Simulation summary

r2SCAN+D4 predicts that Nb2S(011) in Fmm2 has a surface formation energy of 1.92 J m⁻².
r2SCAN meta-GGA predicts that In4Sn3O12 in P-1 has a formation energy per atom of -1.82 eV atom⁻¹.
r2SCAN meta-GGA predicts that ordered Mg0.5Zn0.5O in Pna2_1 has a bulk elastic modulus of 137 GPa.
r2SCAN+U, at the ground state's structure predicts that Li2BaSiS4 in I-42m has a Ce(III) 5d level depth below EC (est.) of 0.74 eV.
HSE06 hybrid DFT gives Al5O6(AsO4) in P-1 a computed direct band gap of 5.32 eV.
r2SCAN meta-GGA gives Y6RuO12 in R-3 a cell volume per atom of 13.4 Å³/atom.
HSE06 hybrid DFT gives Sc2Ti3O9 in R-3c a computed direct band gap of 2.55 eV and a mass density of 3.62 g/cm^3.
r2SCAN meta-GGA gives Y2BiSb in R-3m a mean formation energy of a set of vacancies of 2.75 eV.
r2SCAN+rVV10 predicts that HfGe2F8 in C2/m has a mass density of 4.80 g/cm^3, an energy relative to competing phases of 76 meV per atom and a cohesive energy Ec of 5.00 eV atom⁻¹.
r2SCAN meta-GGA predicts that the (100) surface of Ta2Ni3Pd3 in P4mm (no spin) has a surface formation energy of 2.48 J m⁻².
r2SCAN meta-GGA predicts that Au2CrAl in I4/mmm has a mass density of 12.12 g/cm^3, a cohesive energy Ec of 3.73 eV atom⁻¹ and a total DOS at the Fermi energy of 0.274 per eV per atom.
r2SCAN meta-GGA predicts that Ti4N3(001) in I4/mmm has a surface formation energy of 1.84 J m⁻².
r2SCAN meta-GGA predicts that Mn2Au2OS3(10-10) in P-6m2 has a surface formation energy of 0.31 J m⁻².
r2SCAN meta-GGA gives WO3 in P6_3 (remark: no self-trapped carrier was found) an electron self-trapping energy of 0.00 eV.
r2SCAN+rVV10 gives AcMg3Sb3(11-26) in R-3 a surface formation energy of 0.74 J m⁻².
an optimally tuned hybrid with spin-orbit coupling gives CaIn(OH)S2 in R-3m a computed VBM–CBM gap of 3.40 eV.
r2SCAN meta-GGA predicts that SrFeO4 in I4_1/amd has a cell volume per atom of 15.3 Å³/atom.
r2SCAN meta-GGA gives FeB-type MnB(210) (remark: on (210), O next to Mn, H to B and Mn) an activation barrier Ea for dissociative adsorption of H2O(g) calculated with the r2SCAN functional of 0.30 eV, a r2SCAN E_act for H2O_ads dissociation of 0.94 eV, an energy of the H2O dissociation transition state with the r2SCAN functional of 0.3 eV and a r2SCAN dissociative adsorption energy of H2O (adjacent fragments) of -0.35 eV.
G₀W₀@r2SCAN (with r2SCAN's spin-orbit coupling added) predicts that SeO2 in I4/m has a computed lowest direct energy gap at the G0W0 level including spin–orbit interaction of 6.56 eV and a smallest vertical gap minus band gap by single-shot GW including spin-orbit effects of 0.11 eV.
r2SCAN meta-GGA predicts that Hf7TeO16 in P1 has a formation energy per atom of -3.43 eV atom⁻¹.
In the lab, MoO3 (orthorhombic alpha-MoO3, Pnma) shows a band gap of 3.2 eV. HSE06 hybrid DFT gives MoO3 in Fdd2 a computed VBM–CBM gap of 3.20 eV.
HSE06 hybrid DFT gives GdScO3 in Pnma a computed direct band gap of 6.19 eV.
r2SCAN meta-GGA gives W7Ge in P4/mmm a cell volume per atom of 15.7 Å³/atom.
HSE06 hybrid DFT predicts that Mg17AlTe18 in P2/m has a computed VBM–CBM gap of 2.80 eV.
the study of adsorption in HSE06+D4 (starting from r2SCAN+rVV10's structures) predicts that AgBiS2(10-14) in R-3m has an E_ads(O) from HSE06+D4 of 1.83 eV, an E_ads(S) from HSE06+D4 of 0.25 eV and an E_ads(O) − E_ads(S) (HSE06+D4) of 1.58 eV.
r2SCAN meta-GGA predicts that Dy3YSe6 in R-3 has a mass density of 5.99 g/cm^3 and an energy relative to competing phases of 51 meV per atom.
r2SCAN meta-GGA predicts that BaCo2Ge2 in I4/mmm has a ⟨γ⟩_Wulff of 0.93 J m⁻², a flatness of the Wulff construction of 1.44, an elongation of the Wulff shape of 1, a sphericity (Wulff construction) of 0.91 and a 5 nm particle formation energy of -0.172 eV atom⁻¹.
r2SCAN meta-GGA gives alpha-CuGaO2 a clamped-ion permittivity ε∞ computed with the r2SCAN functional of 5.47.
r2SCAN meta-GGA gives TaIr7 in Fm-3m a bulk elastic modulus of 360 GPa.
r2SCAN+rVV10 gives CsHf10Te4 in P4/mmm a bulk elastic modulus of 49 GPa.
r2SCAN meta-GGA gives the V_Se^× defect in LiScSe2 in R-3m a total magnetic moment change ΔM upon vacancy formation of 1.07 μ_B.
r2SCAN+rVV10 predicts that GaGe2Sb in I-42d has a bulk elastic modulus of 60 GPa.